[HSE06 with spin-orbit coupling] Ac1 Te2 Tl1 (#225): HSE06 direct–fundamental gap difference including SOC = 0.34 eV, HSE06 band gap reduction due to spin-orbit coupling = 0.16 eV
[hybrid DFT (HSE06)] F2 Pb1 (#225): calculated band gap = 5.7 eV [lab value: band gap 5.0 eV (cubic)]
[DFT (r2SCAN)] Al2 Fe10 Sm1 (#71) (remark: 4f moments left out): largest atom-resolved magnetic moment = 2.86 Bohr magnetons, saturation magnetisation μ_0M_s = 1.60 T, spin polarization ratio at the Fermi energy (absolute value) = 35 %, min(E_non-FM) − EFM = 171 meV per magnetic atom
[DFT (r2SCAN)] Bi3 Ca3 Rh1 (#11): atomic volume = 30 Å³ per atom
[DFT (r2SCAN)] TiAu6 (I4/mmm): ΔEf = 0.0 eV atom⁻¹
[DFT (r2SCAN)] C1 Fe1 Nb2 (#194): volumetric mass density = 7.55 g/cm³, formation energy with respect to competing phases = 250 meV atom⁻¹, E_coh = 6.48 eV atom⁻¹, DOS(EF) = 0.55 per eV per atom
[r²SCAN+rVV10] LiAl(CO₃)₂·10H₂O (#2): volumetric mass density = 1.81 g/cm³, E_coh = 4.14 eV atom⁻¹
[DFT (r2SCAN)] Ga1 Ni2 Ta3 (#10): atomic volume = 15 Å³ per atom
[r²SCAN+DMFT at 600 K with a fixed double counting, paramagnetic] Co1 Cu6 Pd1 (#225), double counting: fixed, bands: r2scan, kelvin: 600: charge gap of the paramagnetic DMFT solution = 0.0 eV, maximum persistent local magnetic moment along one axis in the paramagnetic state (DMFT) = 1.32 Bohr magnetons, maximum DMFT instantaneous local moment √⟨m_z²⟩ = 1.69 Bohr magnetons
[hybrid DFT (HSE06)] Cu1 K4 Sb3 (#4): calculated band gap = 1.2 eV
[r²SCAN+D4] GeC2Br2 (P-3m1): volumetric mass density = 3.74 g/cm³, formation energy with respect to competing phases = 38 meV atom⁻¹, DOS(EF) = 0.01 per eV per atom
[AFQMC on cohesion (against r²SCAN)] ordered Ba₀.₇₅Ca₀.₂₅O (#38): auxiliary-field quantum Monte Carlo correction to the cohesive energy = -0.12 eV atom⁻¹
[a learned potential, on a structure that the potential relaxed and DFT didn't] Bi1 Pt2 Sb1 Y2 (#166): mean atomic volume of the structure optimised with a machine-learned potential and not with DFT = 23.30 Å³ per atom, E_f (MLIP energy and geometry, not DFT-relaxed) = -0.998 eV atom⁻¹, energy relative to competing phases from a machine-learning potential, on a geometry optimized with the potential but not with DFT = 199 meV atom⁻¹
[DD-r²SCANH with spin-orbit coupling] Nb2O3I4 (C2/c): calculated band gap = 1.7 eV
[r²SCAN+rVV10] LaCuSiTe4 (P4/nmm): atomic volume = 29 Å³ per atom
[DFT (r2SCAN)] Co7 Ni1 (#225): volumetric mass density = 9.10 g/cm³, formation energy with respect to competing phases = 17 meV atom⁻¹, E_coh = 4.71 eV atom⁻¹, DOS(EF) = 0.77 per eV per atom
[r²SCAN+rVV10] I2 Te2 Th1 (#12), (001) surface plane: ionisation energy = 5.7 eV
[r²SCAN+U] Mn2IrO6 (P42/mnm): calculated band gap = 0.0 eV
[hybrid DFT (HSE06)] delafossite CuCoO2 (R-3m): atomic volume = 10 Å³ per atom [lab value: volume 10.05 Å³/atom (diffraction)]
[DFT (r2SCAN)] B2 HfCo: atomic volume = 16 Å³ per atom [lab value: volume 15.84 Å³/atom (diffraction)]
[r²SCAN+U] CrTiF8 (P-1): volumetric mass density = 2.95 g/cm³, formation energy with respect to competing phases = 2 meV atom⁻¹
[DFT (r2SCAN)] Cr1 Ge1 Tm1 (#187): ΔEf = -0.5 eV atom⁻¹
[DFT (HSE06)] Cu1 Ga1 Mn1 O4 Zn1 (#82), start: HSE06: HSE06 starting-point band gap for G0W0 = 0.60 eV
[DFT (r2SCAN)] Cr2 Si1 (#59): atomic volume = 12 Å³ per atom